With HSE06, we obtain for La2TiO5 (space group P21/c, No. 14) a volume of 13 Å³ per atom. Experiment gives La2TiO5 (Pnma) a volume of 15.32 Å³/atom (diffraction).

Calculations on Pt3PbSn5 (space group Cmce, No. 64) with r2SCAN yield a net moment of 0.0 μB per atom.

Calculations on Na2Ca9Sn3O4 (space group Cmmm, No. 65) with r2SCAN+rVV10 yield a density of 3.57 g/cm³, an energy above competing phases of 66 meV/atom, a cohesive energy of 4.24 eV/atom and a states at Fermi level of 0.03 per eV per atom.

With r2SCAN+rVV10, we obtain for the (110) surface of CsRbC2O4 (space group Pmc21) an ionization potential of 5.0 eV.

Calculations on HfSnN2 (space group R3m, No. 160) with r2SCAN+rVV10 yield a bulk modulus of 63 GPa.

Calculations on CdCO2I2 (space group P-1, No. 2) with r2SCAN+rVV10 yield a volume of 26 Å³ per atom.

Calculations on AgGa6Br6Cl5 (space group P1, No. 1) with a fit to the RPA's screening (on r2SCAN's bands) yield an inverse range of the screening of 1.15 Å⁻¹.

With SCAN, we obtain for Mg7Be16N15 (space group C2/m, No. 12) a calculated least direct gap of 2.42 eV.

Calculations on CuZn2AlS4 (110) (space group Pmn21, No. 31) with the study of adsorption in HSE06 (starting from r2SCAN's structures) yield an adsorption energy of CO by HSE06 of -0.47 eV.

Calculations on Li4ZnN2 (space group R-3m) with HSE06 yield a calculated band gap of 2.1 eV.

With r2SCAN, we obtain for Mg3AsN (space group R-3c, No. 167) a volume of 15 Å³ per atom.

Calculations on Ag6Be3SnMoSiTe12 (space group Cm) with r2SCAN+rVV10 yield an energy of formation of -0.1 eV per atom.

Calculations on Ti2FeIn2 (space group I4/mmm, No. 139) with r2SCAN yield a largest atomic moment of 1.94 μB, a magnetisation of 0.00 T and a size of the spin polarisation at Fermi level of 0.00 %.

Calculations on a (10-10)-oriented surface of distrontium germanide (Sr2Ge) (space group P-62m, No. 189) with r2SCAN yield a surface energy of 0.5 J/m².

With r2SCAN+rVV10, we obtain for BaTaN2 (space group P4/nmm) a net moment of 0.0 μB per atom.

Calculations on Mg2NiIr5B2 (space group P4/mbm) with r2SCAN (remark: the magnetic order is undecided) yield a largest atomic moment of 0.83 μB, a magnetisation of 0.00 T, a size of the spin polarisation at Fermi level of 0.00 % and a lead of parallel spins over the best other order of -1 meV per magnetic atom.

Calculations on kappa-carbide Co3AlC with r2SCAN yield a density of 6.97 g/cm³, an energy above competing phases of 112 meV/atom, a cohesive energy of 5.18 eV/atom and a states at Fermi level of 0.35 per eV per atom.

Calculations on Rb2Cu3AlS4 (space group Ibam, No. 72) with r2SCAN+rVV10 yield a net moment of 0.0 μB per atom.

Calculations on vanadium-site silicon in AcVO4 (space group Cmce, No. 64) with derived from HSE06, and from the study of a defect (r2SCAN, against HSE06's band edges, with one trapped carrier's self-interaction removed) yield a distance of the dopant's acceptor level from the nearer band edge of 1.84 eV.

With r2SCAN, we obtain for MgCrZr2N4 (space group I-4m2, No. 119) a shear modulus of 152 GPa and a Young's modulus of 369 GPa.

With r2SCAN, we obtain for BaPd2Si2 (111) (space group P4/mmm, No. 123) a work function of 3.3 eV.

With HSE06, we obtain for Ag11MnGeAs3Se16 (space group Cm, No. 8) a calculated band gap of 0.8 eV.

Calculations on Sc11Ni8Bi11 (001) (space group C2, No. 5) with RPBE yield an adsorption energy of C by RPBE of 3.43 eV.

Calculations on Ca2Sc2O5 (space group P-3m1, No. 164) with r2SCAN+rVV10 yield a bulk modulus of 121 GPa.